- Ba24NiV7O40 in I-4m2, no. 119: r2SCAN+U volume 17.4 Å³ per atom
- Bi4O4Se3 in Amm2, no. 38: r2SCAN+rVV10 volume 19.5 Å³ per atom
- Y5GeTe4 in I4/m, no. 87: r2SCAN+rVV10 volume 28.3 Å³ per atom
- BiInTe2 in R3m, no. 160: PBEsol volume 33.1 Å³ per atom
- Al27As26N in P1: HSE06 volume 22.3 Å³ per atom
- BaMn2O3 in Immm, no. 71: PBEsol volume 13.3 Å³ per atom [lab value: volume 14.23 Å³/atom (diffraction)]
- Mg2HgTe3 in Cmc21, no. 36: r2SCAN+rVV10 volume 33.8 Å³ per atom
- ThPd2Zn9 in I41/amd: r2SCAN volume 15.8 Å³ per atom
- VIr2Al8 in Immm: r2SCAN volume 14.9 Å³ per atom
- alpha-GaPO4 in P3121, no. 152: r2SCAN volume 12.8 Å³ per atom [lab value: volume 12.74 Å³/atom (293 K, diffraction)]
- SrCuHf7O16 in P1, no. 1: PBE0 volume 12.5 Å³ per atom
- Cs3Mg2Cl7 in I4/mmm: r2SCAN+rVV10 volume 28.5 Å³ per atom [lab value: volume 27.95 Å³/atom (diffraction)]
- PdAu3 in I4/mmm: r2SCAN+rVV10 volume 16.5 Å³ per atom
- Ag18Bi5HfSe18 in P1, no. 1: r2SCAN+rVV10 volume 23.4 Å³ per atom
- CaZn2F6 in P-31m, no. 162: r2SCAN+rVV10 volume 12.8 Å³ per atom
- Ho2CoAl8 in P4/mmm, no. 123: r2SCAN volume 17.5 Å³ per atom